Simulation summary

compound; symmetry; system; method; computed Eg^dir [eV]; measured
scheelite-type AgReO4; -; -; PBEsol; 2.059; -
wurtzite MgTe; P63mc; (11-20)-oriented surface, 13.8 Å slab; HSE06; 3.410; bulk MgTe (β, wurtzite, P63mc): band gap 3.49 eV (direct)
AlBP2; P3m1; (11-20)-oriented surface, 3.5 Å slab; HSE06@PBE; 1.992; -
MgZnO2; R3m; (11-20)-oriented surface, 8.1 Å slab; HSE06@PBE; 3.766; MgZnO2 (alloy, P63mc): band gap 4.5 eV (film)
SnSi2; Imm2; (010)-oriented surface, 12.3 Å slab, dangling bonds saturated with H; HSE06@PBE; 1.157; -
wurtzite GaN; -; (10-10)-oriented surface, 11.2 Å slab; HSE06@PBE; 2.663; bulk GaN (wurtzite, P63mc): band gap 3.5 eV
PbO; Pmn21; isolated sheet, 1L; HSE06@PBE; 3.290; bulk PbO (P4/nmm): smallest direct gap 2.84 eV (300 K, optical absorption)
ZrS2; P-3m1; sheet, 2 layers; HSE06@PBE; 2.828; -
m-ZrO2; -; (010)-oriented surface, 10.5 Å slab; vdW-DF-cx; 2.257; bulk ZrO2 (monoclinic, P21/c): smallest direct gap 5.3 eV (electron energy loss spectroscopy)
In2GaP2As; Imm2; (100)-oriented surface, 6.2 Å slab; PBE; 1.026; -
BN; P-6m2; isolated sheet, N = 3 layers; HSE06@PBE; 5.927; BN (hexagonal (layered), P63/mmc): smallest direct gap 6.42 eV (film, 300 K, photocurrent excitation spectroscopy)
monoclinic AlNbO4; -; (100)-oriented surface, 11.6 Å slab; HSE06@PBE; 5.447; -
theta-Al2O3; -; (110)-oriented surface, 5.7 Å slab; HSE06@PBE; 5.717; bulk Al2O3 (sapphire, R-3c): band gap 9.0 eV (300 K)
GeSi5; I-4m2; (100)-oriented surface, 5.8 Å slab, dangling bonds saturated with H; r2SCAN; 1.703; -
Sn3GeS4Se4; P3m1; -; vdW-DF-C09; 0.579; -
zinc-blende AlSb; -; (110)-oriented surface, 17.4 Å slab; HSE06@PBE; 1.816; bulk AlSb (zincblende, F-43m): smallest direct gap 2.22 eV (298 K, electroreflectance)